DFT (r2SCAN) gives hexagonal B₄CoNb (space group P6/mmm) a volume of 8.2 Å³/atom.

DFT (r2SCAN) gives monoclinic GeLaRuSi (space group P2₁/m) a volume of 19.7 Å³/atom.

r²SCAN+rVV10 gives monoclinic KLiS₂Sn (space group C2/m) a volume of 25.7 Å³/atom.

DFT (r2SCAN) predicts that TiVFe4 (space group F-43m) has a volume of 12.9 Å³/atom.

DFT (r2SCAN) gives triclinic Na₂Ni₂S₄Zr (space group P-1) a volume of 18.0 Å³/atom.

r²SCAN+rVV10 gives NaHIBr (space group Cm) a volume of 27.7 Å³/atom.

DFT (r2SCAN) predicts that Ba3RhAu (space group P21/m) has a volume of 36.8 Å³/atom.

DFT (r2SCAN) predicts that orthorhombic Co₄Y₁₁Zn₉ (space group Cmmm) has a volume of 21.1 Å³/atom.

DFT (r2SCAN) gives Mg4Ag3Zn (space group R-3m) a volume of 17.9 Å³/atom.

r²SCAN+U gives monoclinic CdMoO₆P (space group P2₁/c) a volume of 12.8 Å³/atom.

DFT (r2SCAN) gives monoclinic Cu₃In₂O₁₆P₄ (space group P2₁/c) a volume of 11.8 Å³/atom. Experiment gives it a volume of 11.76 Å³/atom (diffraction).

DFT (r2SCAN) gives Cd(BF4)F (space group C2/c) a volume of 14.3 Å³/atom.

DFT (r2SCAN) gives cubic MoPdTiZr (space group F-43m) a volume of 16.9 Å³/atom.

DFT (r2SCAN) gives cubic Os₃Sn₇ (space group Im-3m) a volume of 21.0 Å³/atom.

r²SCAN+rVV10 predicts that monoclinic CLa₄STe₂ (space group P2/m) has a volume of 28.2 Å³/atom.

DFT (r2SCAN) predicts that La6RhPt5 (space group C2/m) has a volume of 26.7 Å³/atom.

DFT (r2SCAN) gives La2Pd6Si (space group P-3m1) a volume of 18.7 Å³/atom.

DFT (r2SCAN) gives orthorhombic La₃Mg₃Y₂ (space group Immm) a volume of 31.9 Å³/atom.

DFT (r2SCAN) predicts that tetragonal Au₃GeSr (space group I4mm) has a volume of 22.3 Å³/atom. Measurements on Au3GeSr (P4/nmm) find a volume of 21.63 Å³/atom (295 K, diffraction).

DFT (r2SCAN) gives orthorhombic ScSe₃U (space group Cmcm) a volume of 24.3 Å³/atom.

DFT (r2SCAN) gives hexagonal Ge₂In₆Pd (space group P-62m) a volume of 22.7 Å³/atom.

r²SCAN+rVV10 gives monoclinic CdScTe₃Tl (space group P2₁/m) a volume of 31.9 Å³/atom.

DFT (r2SCAN) gives hexagonal CSb₃Zr₅ (space group P6₃/mcm) a volume of 20.0 Å³/atom.

DFT (r2SCAN) gives trigonal Ag₂Al₃Zn₄ (space group P3m1) a volume of 15.8 Å³/atom.

r²SCAN+U predicts that monoclinic Cs₂Fe₂K₄O₅ (space group C2/m) has a volume of 21.2 Å³/atom. Experiment gives it a volume of 21.66 Å³/atom (diffraction).

DFT (r2SCAN) predicts that monoclinic AsBiSc₄Te₂ (space group P2/m) has a volume of 24.7 Å³/atom.

DFT (r2SCAN) predicts that monoclinic At₂BaH₂O₇ (space group C2/c) has a volume of 14.7 Å³/atom.

r²SCAN+rVV10 gives monoclinic Br₆Cd₂InTl (space group C2/c) a volume of 32.2 Å³/atom.

r²SCAN+U+rVV10 predicts that tetragonal Br₄Cs₂I₂Mn (space group I4/mmm) has a volume of 35.3 Å³/atom.

DFT (r2SCAN) gives orthorhombic Ni₅Sb₂Sr (space group Immm) a volume of 16.7 Å³/atom.

DFT (r2SCAN) predicts that Ca3Ge2Si2 (space group Immm) has a volume of 22.9 Å³/atom.

DFT (r2SCAN) predicts that tetragonal GaSn₄Sr₂Zn₃ (space group P-4m2) has a volume of 24.8 Å³/atom.